compound & space group & functional & remark & result & expt. \\
\hline
cubic Na$_6$O$_2$Se & No. 225 & r²SCAN & - & ρ$_{calc}$ 2.24 g/cm3; signed distance to the hull of all other phases (positive above) 93 meV/atom; cohesive energy 2.86 eV atom⁻¹ & - \\
cubic CsTl$_2$ScCl$_6$ & No. 216 & r2SCAN+rVV10 & - & Tl s-orbital contribution to the top of the valence band 42 % & - \\
Sr5V2P2O6 & P63/mmc & r2SCAN+U & - & site magnetic moment (max.) 0.44 Bohr magnetons; saturation magnetisation μ_0M_s 0.00 T; energy by which FM order is favored over the best competing order -39.7 meV per magnetic atom & - \\
TmAgTe2 & P-3m1 & HSEsol & - & enthalpy of formation -1.06 eV atom⁻¹ & - \\
tetragonal CsTlSe$_2$ & No. 140 & r2SCAN+rVV10 & - & volume 33.4 Å3/atom & - \\
monoclinic Mn(BF$_4$)F$_2$ & No. 4 & r2SCAN+U+rVV10 & the magnetic order is undecided & site magnetic moment (max.) 3.27 Bohr magnetons; saturation magnetisation μ_0M_s 0.51 T; energy by which FM order is favored over the best competing order 0.0 meV per magnetic atom & - \\
Ni5Be2Al & P4/mmm & r²SCAN & - & enthalpy of formation -0.43 eV atom⁻¹ & - \\
orthorhombic BeSiO$_3$ & No. 73 & r²SCAN & - & enthalpy of formation -2.97 eV atom⁻¹ & - \\
La4I9Br3 & Pm & GGA-PBEsol & - & ρ$_{calc}$ 5.57 g/cm3 & - \\
triclinic KAsSeS & No. 1 & HSE & - & calculated bandgap energy 1.99 eV & - \\
tetragonal sodium tetrahydroxyborate & No. 88 & r2SCAN+rVV10 & - & ρ$_{calc}$ 2.19 g/cm3; signed distance to the hull of all other phases (positive above) 7 meV/atom; cohesive energy 4.46 eV atom⁻¹ & NaH4BO4 (triclinic, P-1): density 1.905 g/cm³ (298 K) \\
triclinic KSbSe$_2$ & No. 2 & r2SCAN+rVV10 & - & enthalpy of formation -0.81 eV atom⁻¹ & - \\
ScZrBi & I4/mmm & GGA-PBE & - & shear modulus 28 GPa; elastic modulus (E) 74 GPa & - \\
orthorhombic CsAuSe & No. 63 & r2SCAN+rVV10 & - & ρ$_{calc}$ 6.50 g/cm3; signed distance to the hull of all other phases (positive above) -35 meV/atom; cohesive energy 3.29 eV atom⁻¹ & - \\
hexagonal LuAgTl & No. 189 & r²SCAN & - & ρ$_{calc}$ 11.98 g/cm3; signed distance to the hull of all other phases (positive above) 5 meV/atom; cohesive energy 3.36 eV atom⁻¹; D(E$_F$) 0.27 per eV per atom & - \\
trigonal HgCdSe$_2$ & No. 154 & HSE & - & calculated bandgap energy 1.53 eV & - \\
orthorhombic lithium manganese(III) oxide & No. 62 & r2SCAN+U+rVV10 & - & site magnetic moment (max.) 3.29 Bohr magnetons; saturation magnetisation μ_0M_s 0.00 T; energy by which FM order is favored over the best competing order -54 meV per magnetic atom & LiMnO2 (Pmmn): ordered moment 3.69 μB (for Mn, 11 K, neutron powder diffraction) \\
cubic TiPd$_2$Cd & No. 225 & r²SCAN & - & ρ$_{calc}$ 9.59 g/cm3; cohesive energy 3.97 eV atom⁻¹; D(E$_F$) 0.73 per eV per atom & - \\
Mn2TaSi & Fm-3m & GGA-PBE & - & volume 12.6 Å3/atom & - \\
K3PtO2 & C2/m & r²SCAN & - & volume 21.6 Å3/atom & - \\
tetragonal Cs$_2$Mn$_2$PN & No. 99 & r²SCAN & - & ρ$_{calc}$ 3.87 g/cm3; cohesive energy 3.11 eV atom⁻¹; D(E$_F$) 0.552 per eV per atom & - \\
monoclinic Cu$_2$CrSnSe$_4$ & No. 6 & r²SCAN & - & enthalpy of formation -0.40 eV atom⁻¹ & - \\
Cs2LiCoCl6 & R-3m & HSE & - & calculated smallest direct band-gap energy E$_g$,dir 3.31 eV & - \\
orthorhombic ThCrH$_8$ & No. 38 & r²SCAN & - & energy by which FM order is favored over the best competing order 11.5 meV per magnetic atom & - \\